Computed values

AgLi₃ in #225, neutral vacant Li site (next to 8 Li), 32-atom cell | LDA | mean outward shift of the defect site's first shell of neighbours -0.194 Å | largest shift of a host atom 0.194 Å
GaInPt in #216, neutral vacant Pt site, 24-atom cell, from the pure elements | PBEsol | defect formation energy 1.75 eV
Bi₂Te₂Se, neutral Bi antisite on the Se site in a sheet, 35-atom cell | TPSS (remark: doubtful) | net spin moment of the cell 0.498 μB | largest spin moment on one atom 0.096 μB
ordered Sc₀.₆In₀.₄N (100) in #12, 9.2 Å film | MACE-MPA-0 (machine-learned potential) | surface energy 1.63 J/m2
ordered HfS₀.₅SeTe₀.₅ in #156, neutral native Hf interstitial, under +1.2% of biaxial strain in the (0001) plane (on the ordered crystal's own axes), 24-atom cell | PBE+D3(BJ) | largest shift of a host atom 2.654 Å
In5AlSb6 in Pmm2, neutral O interstitial, 24-atom cell, from the pure elements | PBEsol | defect formation energy -2.15 eV
Al₃CuNiPt in #160, Fe dopant on a Ni site, 1 in 4 | MACE-MPA-0 (machine-learned potential) | substitution energy 0.39 eV
β-MgCl₂ | rev-vdW-DF2 | mean electron mass 0.37 m_e
ordered Ge₀.₅Si₀.₅O₂ in #20, F dopant on an O site (site 2 of 2), 1 in 16 | RPBE (remark: doubtful: it includes the strain energy of another functional's geometry) | substitution energy 0.62 eV
MoSTe in #160, sheet, 1 layer | LDA | computed band gap 1.03 eV
TaWS4 in P-6m2, Cl substituting for S (next to 3 Ta), 6.25% Cl | r2SCAN | density of states within about 0.4 eV of the Fermi level 0.238 states/eV per atom
Sn2GeSi in P3m1, neutral Ge vacancy (next to 4 Si), 32-atom cell | TPSS | density of states within about 0.4 eV of the Fermi level 0.216 states/eV per atom
ordered NaBr₀.₇₅Cl₀.₂₅ in #221, Te dopant on a Br site, 8.33% Te | PBE | computed widest gap near the Fermi level 2.774 eV | computed gap between filled and empty levels 0.187 eV
HfSiO₄ (010) in #65, 9.8 Å film | r2SCANh | computed band gap 2.46 eV; vs lab value: bulk HfSiO4 (amorphous): band gap = 6.0 eV
PbSe in #63, sheet, 1 layer | PW91 | ionization energy 4.48 eV
ordered In₀.₅Ga₀.₃₇₅Al₀.₁₂₅N in #156, Pb dopant on an In site (site 2 of 4), 1 in 12 | LDA (remark: doubtful: it includes the strain energy of another functional's geometry) | substitution energy 1.91 eV
GaZn₃Ag₈Li₄ in #221 | PBEsol | volume 15.0 Å³/atom
CoFe₃ (010) in #71, 4.0 Å film | PBEsol | density of states within about 0.2 eV of the Fermi level 1.050 states/eV per atom | spin polarisation near the Fermi level -51.06 % | largest spin moment on one atom 2.663 μB
ordered Ga₀.₂₅Al₀.₇₅N (112̄0) in #156, 7.9 Å film | PBE | computed band gap 2.31 eV; vs lab value: Ga0.25Al0.75N (alloy, wurtzite, P63mc): band gap = 5.25 eV (film, 300 K, deep-UV photoluminescence)
MoVS2Se2 in P3m1 | PBE+D3(BJ) | density of states within about 0.4 eV of the Fermi level 0.284 states/eV per atom | spin polarisation near the Fermi level -24.01 % | largest spin moment on one atom 0.733 μB
ordered PbS₀.₇₅Se₀.₂₅ in #166, As dopant on a Se site, 1 in 4 | PBEsol | lattice constant a 4.184 Å | lattice constant c 41.14 Å | mean distance from the doped site to its 6 nearest neighbours 2.945 Å | change in volume per atom -0.962 %
Ag₂Mg₃Li₃ in #38 | PBEsol | density of states within about 0.4 eV of the Fermi level 0.348 states/eV per atom
Mg2Cd6S3Se5 in Cm | r2SCAN (remark: doubtful: it includes the strain energy of another functional's geometry) | energy of formation -0.95 eV/atom
Pd₃Pt₃La₂ in #115, neutral N at an interstitial site, 32-atom cell | LDA | largest shift of a host atom 0.273 Å